Calculated properties

Calculations on rhombohedral Ca2Rb7Se16Y7 (space group R3m, #160) with r²SCAN+rVV10 yield a volume of 30 Å³/atom.
Calculations on tetragonal Co2LuNbSb2 (space group I-42d, #122) with PBE yield a volume of 19 Å³/atom.
Calculations on orthorhombic As3LaNi4Pd (space group Cmcm, #63) with r2SCAN yield a formation energy of -0.6 eV/atom.
Calculations on trigonal BaCd2P2 (space group P-3m1, #164) with an optimally tuned hybrid (PBE-based, with a spin-orbit correction) yield a theoretical excess of the least direct gap over the band gap, by the optimally tuned hybrid of 0.00 eV.
Experiment gives HgLi2Se4Sn (Pmn21) a band gap of 1.93 eV (single crystal). With HSE06, we obtain for tetragonal HgLi2Se4Sn (space group I-42m, #121) a theoretical least direct gap of 1.78 eV.
Calculations on triclinic CoH3O5Ti (space group P1, #1) (compare: mixture) with RPBE against the same mixture yield an energy in RPBE above the mixture of its competing phases of 41 meV per atom.
Calculations on GdLuO2Se (space group Cmce) with r2SCAN yield a volume of 17 Å³/atom.
Calculations on cubic Co4MgZn (space group F-43m, #216) with r2SCAN yield a largest atomic moment of 1.86 μB, a magnetisation of 1.02 T, a size of the spin polarisation at Fermi level of 60 % and a lead of parallel spins over the best other order of 149.5 meV per magnetic atom.
In the lab, WSe2 (P63/mmc) shows a band gap of 1.2 eV (2H). Calculations on 2H-WSe2 (space group P63/mmc) with HSE06 yield a theoretical band gap of 1.5 eV.
With r²SCAN+rVV10, we obtain for EuBi3O4Cl4 (space group Pmm2) a formation energy of -1.9 eV/atom.
Calculations on trigonal As2GaKZn (space group P3m1, #156) with r2SCAN yield a density of 4.47 g/cm³, a cohesive energy of 2.70 eV/atom and a states at Fermi level of 0.01 per eV per atom.
With DD-r²SCANH, we obtain for monoclinic BBeLiO3 (space group Cc, #9) a theoretical band gap of 12.0 eV.
With PBE, we obtain for trigonal Gd4O5Se (space group P-3m1, #164) a volume of 16 Å³/atom.
When HgF2 (Fm-3m) is measured, the volume is 14.17 Å³/atom (diffraction). With r2SCAN, we obtain for HgF2 (space group P-6m2) a volume of 16 Å³/atom.
With r²SCAN+U+rVV10, we obtain for monoclinic Cl12Mn5Na2 (space group Pm, #6) (remark: the magnetic order is undecided) a net magnetic moment of 1.3 μB/atom.
With r2SCAN, we obtain for tetragonal Cr2F12K4Sc (space group I41md, #109) a formation energy of -3.3 eV/atom.
With PBE, we obtain for ZrTe3 (space group P21/m) a formation energy of -0.7 eV/atom.
With r²SCAN+U, we obtain for triclinic MoNaO2 (space group P-1, #2) a formation energy of -1.8 eV/atom.
Calculations on Ba2Sb2Se5 (space group P-3m1) with r²SCAN+rVV10 yield a formation energy of -1.1 eV/atom.
With r2SCAN, we obtain for NbAuZn (space group P-6m2) a volume of 16 Å³/atom.
Calculations on rhombohedral manganese monochloride (MnCl) (space group R-3m, #166) with r2SCAN yield a density of 3.47 g/cm³, an energy above competing phases of 166 meV/atom and a cohesive energy of 3.31 eV/atom.
With r²SCAN+U+rVV10, we obtain for NiVOF5 (space group P1) a largest atomic moment of 1.72 μB, a magnetisation of 0.00 T and a lead of parallel spins over the best other order of -3.1 meV per magnetic atom.
Calculations on monoclinic CrNaO6V (space group C2, #5) with r2SCAN yield a volume of 16 Å³/atom.
With r2SCAN, we obtain for MnCoNiAs (space group P4/nmm) a largest atomic moment of 3.65 μB, a magnetisation of 1.36 T, a size of the spin polarisation at Fermi level of 0.0 % and a lead of parallel spins over the best other order of 40 meV per magnetic atom.